Computed values

With HLE17, we obtain for BNH5I (space group Cmc2_1, no. 36) an absorption edge at α = 10 μm⁻¹ of 5.904 eV, a reflectivity at 589 nm of 6.617 %, a n(589 nm) of 1.693, an Im(ñ) at 589 nm of 0.000, a n(193 nm) of 2.126 and an Im(ñ) at 193 nm of 0.307. With HSE12s, we obtain for Mg4BC (space group P-3m1, no. 164) (P-3m1 order with 100% unlike pairs) a D(E) averaged from about 0.4 eV below to about 0.4 eV above EF of 0.258 states/eV per atom. Experiment gives unstrained MgCu2SiS4 (Pmn21) a volume of 18.83 Å³/atom (293 K, diffraction). With SevenNet-l3i5 (machine-learned potential), we obtain for MgCu2SiS4 (space group Pmn2_1, no. 31) (+1% biaxial strain in the (001) plane) a mean atomic volume of 19 Å³ per atom. With r2SCAN, we obtain for La2HfN2S2 (space group I4/mmm) (remark: doubtful) an electron effective mass m* of 0.46 m0. Calculations on CoNi2In4 (space group R-3m, no. 166) with PBEsol yield a D(E) averaged from about 0.2 eV below to about 0.2 eV above EF of 0.713 states/eV per atom, a spin polarisation of the electronic states near the Fermi level of -16.49 % and a max. atomic spin moment ms of 1.028 Bohr magnetons. With PBEsol, we obtain for MnCo2PdNi4 (space group Pmmm, no. 47) a heat of formation of 0.0 eV per atom. With LDA, we obtain for AgRhSe2 (space group R-3m, no. 166) a D(E) averaged from about 0.2 eV below to about 0.2 eV above EF of 0.366 states/eV per atom and a Fermi velocity averaged over the Fermi surface of 3.135 10⁵ m/s. Calculations on Hf2RuPdP2 (space group P-4m2, no. 115) with PBEsol (remark: without LO-TO splitting) yield a highest-frequency Γ mode without LO–TO splitting of 290 cm⁻¹. With PBEsol, we obtain for Y4Au2ZnGa (space group R-3m) a minimum optical phonon frequency ω_min at the Γ point (imaginary modes negative) of 38.73 cm⁻¹. Calculations on NbIrCo (space group P63/mmc) with BEEF-vdW yield an elastic tensor component C33 of 474.4 GPa, an elastic tensor component C44 of 94.06 GPa, a polycrystalline Poisson's ratio ν (Hill average) of 0.307, a polycrystalline longitudinal sound velocity of 5.485 km/s, a transverse sound velocity vt of the polycrystalline aggregate of 2.897 km/s and a Debye characteristic temperature from elastic data of 398.4 K. With PBEsol, we obtain for MnAl6Ge2 (space group P-62m, no. 189) (on the lattice of MnAl6Si2) a K0 of 113 GPa. With LDA, we obtain for KScHfTiO6 (space group F-43m, no. 216) a directionally averaged hole effective mass (harmonic mean) of 1.019 m0. Calculations on ordered Ge0.875Si0.125 (space group P-4m2, no. 115) (-0.8% biaxial strain in the (001) plane) with Tersoff (force field) yield a ΔE vs. the undeformed cell of 1.388 meV atom⁻¹ and an average in-plane stress (σxx + σyy)/2 (tensile > 0) of -1.263 GPa. In the lab, BaGe2 (I41/amd) shows a volume of 27.93 Å³/atom (diffraction). Calculations on BaGe2 (space group P6/mmm, no. 191) with PBEsol+SOC yield a mean atomic volume of 27 Å³ per atom. With PBEsol, we obtain for Y2Nb2SiO9 (space group C2/m, no. 12) (remark: doubtful: the gap is so narrow that the bands may be crossed or inverted) a calculated Eg^dir of 0.328 eV. With PBEsol, we obtain for Ca4Pt4AlCd (space group Pmmm, no. 47) (remark: doubtful) a D(E) averaged from about 0.2 eV below to about 0.2 eV above EF of 0.356 states/eV per atom. Calculations on UCoP2 (space group P4/nmm, no. 129) with r2SCAN yield a net magnetization of 0.7 μB/atom. With SOGGA, we obtain for ferroelectric LiTaO3 (+1.12% shear strain between [0001] and [11-20]) (remark: doubtful) a directionally averaged hole effective mass (harmonic mean) of 2.318 m0. Measurements on Pd3Sn (Pm-3m) find a volume of 15.71 Å³/atom (diffraction). Calculations on L12 Pd3Sn (space group Pm-3m) with PBEsol yield a mean atomic volume of 16 Å³ per atom. With HSE06, we obtain for B7P2AsSb4 (space group R3m, no. 160) a calculated electronic band gap of 1.0 eV. Calculations on Hf5Sb4 (space group P6_3/mcm, no. 193) with HSE06 yield a heat of formation of -0.5 eV per atom. With HISS, we obtain for VAg3 (space group I4/mmm, no. 139) (remark: not the ground state) a D(E) averaged from about 0.2 eV below to about 0.2 eV above EF of 0.265 states/eV per atom, a spin polarisation of the electronic states near the Fermi level of -7.59 % and a max. atomic spin moment ms of 3.140 Bohr magnetons. With EV93, we obtain for GeBr4 (space group C2/c, no. 15) (at 8 GPa) an electron effective mass m* of 1.13 m0. Calculations on Sc2OsAu (space group P4/mmm) with HSEsol yield a Debye characteristic temperature from elastic data of 294.9 K.